Calculated properties

compound & space group & system & functional & remark & result & experiment \\
\hline
Au6Cu3Ga2 & P-1 & neutral antisite gold on the gallium sublattice (Au_Ga), 33-atom cell, from the pure elements & DFT (PBEsol) & - & defect formation energy 0.49 eV & - \\
AgGaTe2 (silver gallium telluride) & R3m & (11-20) facet, 4.4 Å film & r²SCAN+SOC & - & theoretical min. direct gap 2.015 eV & bulk AgGaTe2 (I-42d): band gap 1.36 eV \\
NbRhNi & Amm2 & (010) facet, 7.2 Å film & r²SCAN+rVV10 & - & workfunction 4.37 eV & - \\
ordered CsAg2Br0.5Cl2.5 & Amm2 & - & r2SCAN meta-GGA & doubtful & directionally averaged hole effective mass (harmonic mean) 1.805 m0 & - \\
ordered Cd0.2Hg0.8S0.4Se0.6 & Imm2 & (100) facet, 6.4 Å film & HISS & - & ionization potential (IP) 6.20 eV & - \\
L12 Ni3Sn & Pm-3m & V substituting for Ni, 1 in 24 & HSEsol & - & spin polarisation in the vicinity of the Fermi level 15.50 %; largest single-site spin moment (m_max) 1.802 μ_B & - \\
Ag2CuAsO4 & P1 & mercury atom occupying a silver lattice site (Hg_Ag) (8-fold site), 1 in 10 & HSE06 hybrid DFT & - & theoretical HOMO-LUMO energy gap ΔEHL 1.073 eV; total spin magnetic moment of the cell 1 μ_B; largest single-site spin moment (m_max) 0.630 μ_B & - \\
Tl4ZrTe4 & C2/m & - & HSE06 hybrid DFT & - & theoretical maximum bandgap in the neighbourhood of the Fermi energy 0.889 eV; theoretical HOMO-LUMO energy gap ΔEHL 0.889 eV & - \\
ScPt2Zn & I-4m2 & (100) surface, 5.7 Å film & DFT (PBEsol) & - & theoretical VBM–CBM gap 0.00 eV & - \\
CoNiSi2 & P21 & - & r²SCAN+rVV10 & doubtful: it includes the strain energy of another functional's geometry & ΔHf -0.48 eV/atom & - \\
Ni8Ga2Sb & - & slab cut parallel to the (001) plane, about 11 Å thick (on the ordered crystal's own axes), with Pt for the outermost Ni & DFT (PBEsol) & - & workfunction 4.97 eV & - \\
Pd3Au8 & C2/m & (100) facet, 8.6 Å film & HISS & - & workfunction 5.17 eV & - \\
BaMgZnGa2 & I-4m2 & - & v2-sregTM & - & near-Fermi-level density of states (DOS, window half-width ≈ 0.2 eV) 0.444 states/eV per atom & - \\
BaCuSi2P3 & P21/m & - & r²SCAN+rVV10+SOC & - & theoretical maximum bandgap in the neighbourhood of the Fermi energy 0.746 eV; theoretical HOMO-LUMO energy gap ΔEHL 0.746 eV & - \\
Sr2BiSbV2O10 & P1 & - & PET-OMat-S+D3(BJ) (machine-learned potential) & - & cell volume per atom 15.6 Å^3/atom & - \\
NiAs-type aluminum arsenide & - & selenium atom occupying an aluminum lattice site (Se_Al), 1 in 18 & HISS & - & near-Fermi-level density of states (DOS, window half-width ≈ 0.4 eV) 0.134 states/eV per atom & - \\